DFT results

With DFT (LDA), we obtain for the neutral Va_K defect in monoclinic Cu4Y4K2Se9 in C2/m (38-atom simulation cell, with respect to the elemental phases) (remark: doubtful: it includes the strain energy of another functional's geometry) a ΔEf of 3.03 eV.

Calculations on the (10-11) surface plane of rhombohedral In2NbTa2Se6 in R32 (film 10.1 angstroms in thickness) with r2SCAN-L yield a D(E) averaged from about 0.2 eV below to about 0.2 eV above EF of 0.367 states/eV per atom.

Calculations on monoclinic Pt2NbSe3Te3 in Cm with r2SCAN+rVV10 yield a lattice constant a of 19.11 angstrom, a b-axis lattice constant of 3.756 angstrom, a c-axis lattice parameter of 6.303 angstrom, a ρ_calc of 8.096 g/cm^3, a nearest-neighbor distance averaged over all atoms of 2.588 angstrom and a conventional unit-cell parameter β of 90.40 °.

Calculations on hexagonal Zn3Rh2IrZr3 in P-62m with DFT-PBEsol (remark: without LO-TO splitting) yield a highest optical phonon frequency at Γ of 230 1/cm.

With PBEsol+SOC, we obtain for the (100) surface of NpAl4 in Imma (4.4 Å film) (remark: not the ground state; doubtful) a magnetic moment per atom of 0.83 Bohr magnetons per atom.

Calculations on orthorhombic CaSrSe3S in Aem2 with mBEEF yield an effective mass of electrons of 0.45 m0.

With r2SCAN+rVV10, we obtain for the (100) surface plane of orthorhombic MoP2 (molybdenum diphosphide) in Cmc21 (film 7.8 angstroms in thickness) a specific surface energy of 2.71 J m-2.

Calculations on hexagonal AgZn3Cd6Sr in P-6m2 with PET-OMat-S (machine-learned potential) yield a single-crystal elastic constant C44 of 14.98 GPa, a frequency of the highest optical mode at Γ in the computed cell of 147.2 1/cm, an energy relative to the composition-weighted average of SrCd6Zn4 and SrCd6Ag4 in their P-6m2 forms of -0.782 meV/atom, a νH of 0.374, a longitudinal sound velocity vl (polycrystalline) of 3.038 km s⁻¹ and a transverse acoustic velocity vT in polycrystalline form of 1.364 km s⁻¹.

With DFT (r2SCAN), we obtain for trigonal ordered ZnSe0.5Te0.5 in P3m1 a lattice constant a of 4.161 angstrom, a c-axis lattice parameter of 6.838 angstrom, a ρ_calc of 5.463 g/cm^3, a nearest-neighbor distance averaged over all atoms of 2.505 angstrom and an average distance d_avg from Zn to the 4 nearest atoms of 2.555 angstrom.

Calculations on trigonal Rh2LaO6 in P-31m with hybrid DFT (HSE06) (remark: doubtful: it includes the strain energy of another functional's geometry) yield a formation energy per atom of -1.51 eV atom⁻¹.

Calculations on the Na_Sr defect in cubic SrSiO3 (strontium metasilicate) in Pm-3m (1/8 substitution) with optB88-vdW (remark: doubtful: it includes the strain energy of another functional's geometry) yield a substitution energy of 4.07 eV.

Calculations on orthorhombic KRb3C4O4 in Amm2 with DFT (r2SCAN) yield an effective mass of electrons of 0.63 m0.

Calculations on orthorhombic Sc4P2SbAsO16 in Immm with DFT (r2SCAN) yield a formation energy per atom of -2.57 eV atom⁻¹.

With hybrid DFT (HSE06), we obtain for Li3PSO3 in Cm (remark: doubtful: it includes the strain energy of another functional's geometry) an energy relative to the composition-weighted average of Li3PO4 and Li3PS4 in their I-42m forms of 67.33 meV/atom.

Calculations on the neutral Va_Ir defect (site 2 of 2) in orthorhombic PbIr2Y5 in Fmmm (32-atom simulation cell, with respect to the elemental phases) with hybrid DFT (HSE06) (remark: doubtful: it includes the strain energy of another functional's geometry) yield a ΔEf of 2.38 eV.

With DFT (r2SCAN), we obtain for orthorhombic Al2TiLa3O9 in Cmmm a lattice constant a of 5.409 angstrom, a b-axis lattice constant of 16.27 angstrom and a c-axis lattice parameter of 3.867 angstrom.

With hybrid DFT (HSE06), we obtain for Cs2AgRhF6 in Fm-3m a cell volume per atom of 17.9 Å³ per atom.

Calculations on a two-dimensional structure of monoclinic PtHfSe2Te2 in Cm (1 ML) with r2SCAN+D3(BJ) yield a nearest-neighbor distance averaged over all atoms of 2.606 angstrom, a separation of the outermost nuclei along the surface normal of 3.392 angstrom, a lattice constant a of 3.832 angstrom and a b-axis lattice constant of 6.425 angstrom.

With DFT (LDA), we obtain for a neutral Ge vacancy (site 2 of 3) in SrGe2 in Pnma (24-atom cell) a total spin magnetic moment of the cell of 0.002 μ_B and a maximum spin magnetic moment on a single atom of 0.000 μ_B.

Calculations on the As_Se defect (site 4 of 4) in monoclinic MoNbS2Se2 in Pm (1/8 substitution) with DFT (r2SCAN) (remark: doubtful: it includes the strain energy of another functional's geometry) yield a substitution energy of 1.75 eV.

Calculations on rhombohedral Mo2S2SeTe in R3m with rVV10 yield a shear modulus (VRH average) of 31.36 GPa, a Young's modulus (Voigt–Reuss–Hill average) of 78.51 GPa, a single-crystal elastic constant C11 of 169.2 GPa and a single-crystal elastic constant C12 of 44.35 GPa.

Calculations on the (010) surface plane of orthorhombic In2AgSbTe2 in Cmc21 (film 11.8 angstroms in thickness) with hybrid DFT (HSE06) yield a calculated minimum direct band gap of 1.273 eV.

With r2SCAN+rVV10, we obtain for the neutral Va_Ta defect in cubic Ru3TaB in Pm-3m (35-atom simulation cell, with respect to the elemental phases) a ΔEf of 4.87 eV.

Calculations on Au substituting for Cu (site 4 of 4) in CoCu in R3m (25% Au) with DFT-PBEsol yield a lattice constant a of 2.563 angstrom, a c-axis lattice parameter of 50.01 angstrom, a doped-site bond distance d_avg, averaged over the 12 nearest neighbours of 2.667 angstrom and a relative change in mean atomic volume of 9.138 %.

With hybrid DFT (HSE06), we obtain for the Pb_Ag defect (site 3 of 3) in tetragonal Al3ZnAg4Ca2 in P-4m2 (1/16 substitution) a D(E) averaged from about 0.4 eV below to about 0.4 eV above EF of 0.404 states/eV per atom.

With DFT (r2SCAN), we obtain for triclinic La6As2SbBi3 in P-1 a lattice constant a of 4.579 angstrom, a b-axis lattice constant of 9.202 angstrom and a c-axis lattice parameter of 10.27 angstrom.

Calculations on the (110) surface plane of tetragonal InRh4Mg5 in P4/mmm (film 4.4 angstroms in thickness) with DFT (r2SCAN) yield a work function Φ of 3.93 eV.

With DFT (r2SCAN), we obtain for monoclinic AlWO4 in C2/m a cell volume per atom of 9.9 Å³ per atom. When it is measured, the volume is 9.78 Å³/atom (diffraction).

Calculations on the (001) surface plane of orthorhombic AlCu5Ni6 in Immm (film 10.7 angstroms in thickness) with r2SCAN+rVV10 yield a work function Φ of 4.88 eV.

With LMBJ, we obtain for Lu substituting for Mg in orthorhombic MgSiN2 in Pna21 (1 in 8) a total spin magnetic moment of the cell of 1 μ_B and a maximum spin magnetic moment on a single atom of 0.307 μ_B.

Calculations on the (100) surface plane of tetragonal CuAgSb in I4/mmm (film 8.3 angstroms in thickness) with BEEF-vdW (remark: doubtful: it includes the strain energy of another functional's geometry) yield a specific surface energy of 0.66 J m-2.

Calculations on the (110) surface plane of tetragonal Fe2WV in P4/mmm (film 7.8 angstroms in thickness) with DFT-PBEsol yield a D(E) averaged from about 0.2 eV below to about 0.2 eV above EF of 1.049 states/eV per atom.